Formula; Symmetry; Theory; Result; measured
Li2MnO4Sn; No. 76; r²SCAN+U; theoretical direct band gap 2.13 eV; -
Cr2O5Te; No. 2; hybrid DFT (HSE06); "theoretical direct band gap 3.10 eV; theoretical SOC-corrected band gap 2.95 eV"; -
Al2InO6Sc; No. 164; hybrid DFT (HSE06); theoretical direct band gap 4.85 eV; -
AlCdLiMgS4; No. 7; hybrid DFT (HSE06); theoretical direct band gap 4.03 eV; -
NiNb2O6 (nickel(II) niobate); No. 136; hybrid DFT (HSE06); "theoretical direct band gap 3.67 eV; crystal density 5.59 g/cm3"; NiNb2O6 (columbite-type orthorhombic, Pbcn): band gap 2.2 eV
CdClHS; No. 186; hybrid DFT (HSE06); theoretical direct band gap 3.68 eV; -
half-Heusler HfRhAs; F-43m; hybrid DFT (HSE06); "theoretical direct band gap 1.03 eV; theoretical SOC-corrected band gap 1.02 eV"; -
LiPtAsS2; P21; hybrid DFT (HSE06); theoretical direct band gap 2.74 eV; -
3R-silver aluminum oxide; -; hybrid DFT (HSE06); "theoretical direct band gap 4.15 eV; theoretical SOC-corrected band gap 2.80 eV"; optical gap 3.6 eV (powder, diffuse reflectance)
MgNiO2; No. 139; hybrid DFT (HSE06); "theoretical direct band gap 4.79 eV; crystal density 5.22 g/cm3; signed distance to the hull of all other phases (positive above) 6 meV/atom"; -
FrNb3O6; No. 148; hybrid DFT (HSE06); theoretical direct band gap 0.92 eV; -
PdSeSi; No. 29; r²SCANh; "theoretical direct band gap 1.06 eV; crystal density 6.68 g/cm3; signed distance to the hull of all other phases (positive above) 152 meV/atom"; -